r2SCAN meta-GGA predicts that trigonal Al1 B3 V1 (space group P-3m1) has a bulk modulus of 166 GPa.
In experiments on Al2 Be1 O4 (Pnma), the bulk modulus is 240 GPa (single crystal, aggregate average of measured single-crystal elastic constants). r2SCAN meta-GGA gives orthorhombic Al2 Be1 O4 (space group Imma) a bulk modulus of 224 GPa.
r2SCAN meta-GGA gives CuAsF6 (space group R-3) a bulk modulus of 18 GPa.
r2SCAN meta-GGA predicts that monoclinic Na1 O6 Pa1 Sr1 Zr1 (space group Pc) has a bulk modulus of 122 GPa.